Calculated properties

We ran r²SCANh on a Ta_Hg center in stannite Cu₂HgSiTe₄ [I4̄2m] (sublattice concentration 1/5) (remark: doubtful) and found that its theoretical largest energy gap near the Fermi level is 0.345 eV and its theoretical occupied-unoccupied gap is 0.345 eV.
When Ca3MnN3 [Cmcm] is calculated with HSE06, the theoretical largest energy gap near the Fermi level is 1.536 eV, the theoretical occupied-unoccupied gap is 1.536 eV and the max. atomic spin moment ms is 1.851 μ_B.
When Cs₂LiCrI₆ [P3̄m1] is calculated with r2SCAN, the theoretical largest energy gap near the Fermi level is 1.300 eV and the theoretical occupied-unoccupied gap is 1.300 eV.
We ran DD-RSH-CAM on a neutral V_I center (site 1 of 3) in CsTaI₆ [C2/c] (32 atoms/cell) (remark: doubtful) and found that its theoretical largest energy gap near the Fermi level is 1.032 eV.
When a S_O center (site 1 of 3) in triclinic double perovskite strontium magnesium molybdate (sublattice concentration 1/24) is calculated with HSE06 (remark: doubtful: the cell isn't fully relaxed), the theoretical largest energy gap near the Fermi level is 3.030 eV and the theoretical occupied-unoccupied gap is 3.030 eV. In the lab, undoped Sr2MgMoO6 (P-1) shows an optical gap of 2.7 eV (at room temperature, from the onset of optical absorption).
We ran HSE06 on La substituting for Ba in BaSrBiSbO6 [R3] (1 in 4) and found that its theoretical largest energy gap near the Fermi level is 2.824 eV and its theoretical occupied-unoccupied gap is 0.000 eV.
When a Sc_La center (8-fold site) in La₂SiO₅ (lanthanum oxyorthosilicate) [P2₁/c] (sublattice concentration 1/8) is calculated with HSE06, the theoretical largest energy gap near the Fermi level is 5.951 eV and the theoretical occupied-unoccupied gap is 5.951 eV. In the lab, La2SiO5 (P21/c) shows an optical gap of 4.94 eV (undoped, indirect Tauc plot, diffuse reflectance).
We ran HSE06 on In₂GaP₂Sb [Cm] and found that its theoretical largest energy gap near the Fermi level is 0.618 eV and its theoretical occupied-unoccupied gap is 0.618 eV.
When a Pb_Sb center in BaAgSbSe₃ [P2₁/m] (sublattice concentration 1/4) is calculated with r2SCAN, the theoretical largest energy gap near the Fermi level is 1.154 eV and the theoretical occupied-unoccupied gap is 0.000 eV.
When a Gd_Ti center in layered perovskite strontium orthotitanate (sublattice concentration 1/5) is calculated with HISS, the theoretical largest energy gap near the Fermi level is 2.746 eV, the theoretical occupied-unoccupied gap is 1.917 eV, the total spin moment per cell is 6 μ_B and the max. atomic spin moment ms is 6.656 μ_B. In the lab, undoped Sr2TiO4 (I4/mmm) shows a band gap of 3.5 eV (powder, UV-Vis against BaSO4).
When Ag2MnSnS4 [I-4] is calculated with HSE12s, the theoretical largest energy gap near the Fermi level is 1.930 eV, the theoretical occupied-unoccupied gap is 1.930 eV and the max. atomic spin moment ms is 4.501 μ_B. Measurements on Ag2MnSnS4 (monoclinic) find a band gap of 2.0 eV.
When a neutral Al_P center (next to 2 Al and 2 B) in GaAl₃B₂P₆ [C2] (36 atoms/cell) is calculated with HSE06, the theoretical largest energy gap near the Fermi level is 1.104 eV and the theoretical occupied-unoccupied gap is 1.104 eV.
We ran HSE06 on P substituting for O (next to 1 Bi) in KBa2BiO5 [Immm] (1 in 20) and found that its theoretical largest energy gap near the Fermi level is 1.609 eV, its theoretical occupied-unoccupied gap is 1.609 eV, its total spin moment per cell is 1 μ_B and its max. atomic spin moment ms is 0.541 μ_B.
We ran B3LYP on a neutral Ga_Al center in ordered Ga₀.₇₅Al₀.₂₅N [Pmm2] (32 atoms/cell) and found that its theoretical largest energy gap near the Fermi level is 3.932 eV and its theoretical occupied-unoccupied gap is 3.932 eV. Experimentally, Ga0.75Al0.25N (alloy) has an optical gap of 4.2 eV (film, nanostructure, 10 K, approximate absorption edge, waveguide layer in GaN quantum dot heterostructure, photoluminescence excitation).
When a neutral Ca-on-Ge antisite in Ca2GeP2 [Cmc21] (30-atom cell) is calculated with HSE06, the theoretical largest energy gap near the Fermi level is 0.816 eV and the theoretical occupied-unoccupied gap is 0.816 eV.
We ran HSE06+D3(BJ) on skippenite (Bi₂Se₂Te) and found that its theoretical largest energy gap near the Fermi level is 1.060 eV and its theoretical occupied-unoccupied gap is 1.060 eV. Experiment gives Bi2Se2Te (alloy, R-3m) a band gap of 0.25 eV (ARPES at 10-80 K).
We ran PBEsol on ordered Cd₀.₃₇₅Zn₀.₆₂₅Te [Pmm2] and found that its theoretical largest energy gap near the Fermi level is 0.900 eV and its theoretical occupied-unoccupied gap is 0.900 eV.
We ran HSE06+D3(BJ) on SnGeSb₄Te₈ [Pm] and found that its theoretical largest energy gap near the Fermi level is 0.228 eV and its theoretical occupied-unoccupied gap is 0.228 eV.
We ran r²SCAN+rVV10 on NaLi2LaBi2 [C2/m] and found that its theoretical largest energy gap near the Fermi level is 0.464 eV and its theoretical occupied-unoccupied gap is 0.464 eV.
When a neutral Cdᵢ center in CsCdZn₃As₃ [Pmm2] (32 atoms/cell) is calculated with HSE06, the theoretical largest energy gap near the Fermi level is 0.343 eV and the theoretical occupied-unoccupied gap is 0.000 eV.
We ran HSE06 on a neutral Ge vacancy in Cs2GeSe4 [P-1] (28-atom cell) and found that its theoretical largest energy gap near the Fermi level is 1.772 eV and its theoretical occupied-unoccupied gap is 1.772 eV.
We ran DD-r²SCANH on InAl₃P₃As [Cm] and found that its theoretical largest energy gap near the Fermi level is 2.515 eV and its theoretical occupied-unoccupied gap is 2.515 eV.
We ran B1WC on VO3 [C2/m] (remark: doubtful: a hybrid seldom loses a moment, so this one has probably kept a false state from its start) and found that its theoretical largest energy gap near the Fermi level is 1.780 eV, its theoretical occupied-unoccupied gap is 1.319 eV and its max. atomic spin moment ms is 0.005 μ_B.
We ran HSE06 on ZnGeSn₂O₆ [R3] and found that its theoretical largest energy gap near the Fermi level is 2.082 eV and its theoretical occupied-unoccupied gap is 2.082 eV.